Simulation summary

DFT (r2SCAN) predicts that ZrRhCo₄ (F4̄3m, #216) has a DOS near EF (about ±0.2 eV) of 0.828 states/eV per atom, a spin polarization near the Fermi level of -53.24 % and a maximum local spin moment of 1.859 Bohr magnetons.
MACE-MPA-0 (machine-learned potential) gives Ta2AlCo5 (C222) (+1.2% uniaxial strain along [100]) a lowest zone-center optical phonon frequency (negative if imaginary) of 72.25 cm^-1.
LDA (VWN) predicts that Cr₂Pt (Fd3̄m, #227) has a DOS near EF (about ±0.2 eV) of 1.110 states/eV per atom.
HISS predicts that IrNiGeSi (Pmc2₁, #26) has a theoretical band gap Eg of 0.00 eV.
ωB97X predicts that chalcopyrite AgInSe2 (I-42d) has a theoretical band gap Eg of 4.78 eV. In the lab, it shows a band gap of 1.24 eV (chalcopyrite).
hybrid DFT (HSE06) gives Ti₃RhZn₂ (P4mm, #99) a theoretical band gap Eg of 0.00 eV.
r²SCAN+SOC gives B19 TiPt (Pmma, #51) (biaxially strained by +1% in the (001) plane) a DOS near EF (about ±0.2 eV) of 0.863 states/eV per atom, a mean Fermi velocity ⟨vF⟩ of 3.463 10⁵ m/s, an energy relative to the unstrained structure of 3.912 meV/atom and an average in-plane normal stress (+ tensile, − compressive) of 3.844 GPa.
DFT (r2SCAN) gives Mg₂HfO₄ (C2/m, #12) (biaxially strained by -1.5% in the (100) plane) a longest Mg bond length in the first coordination shell of 2.022 Å and a relative change in the (100) interplanar spacing of 1.459 %.
MACE-MPA-0+D3(BJ) (machine-learned potential) gives Al2B2PAs3 (Cm) a polycrystalline shear modulus in the Voigt-Reuss-Hill approximation of 36.94 GPa, a Young's modulus (Voigt–Reuss–Hill average) of 96.73 GPa, a highest Γ-point phonon frequency of the simulation cell of 453.2 cm^-1, an isotropic Poisson ratio (VRH) of 0.309, an empirically estimated Vickers hardness of 5.578 GPa and a longitudinal wave speed cL in a polycrystal of 5.787 km s⁻¹.
DFT (r2SCAN) predicts that LiRuAs (P-62m) has a DOS near EF (about ±0.2 eV) of 0.299 states/eV per atom.
SevenNet-0 (machine-learned potential) gives orthorhombic Cd₂SnO₄ a V/N of 13.3 Å³/atom. In the lab, it shows a volume of 12.51 Å³/atom (diffraction).
HSE06+D3(BJ) gives SnPtS2SeTe (Cm) a V/N of 21.7 Å³/atom.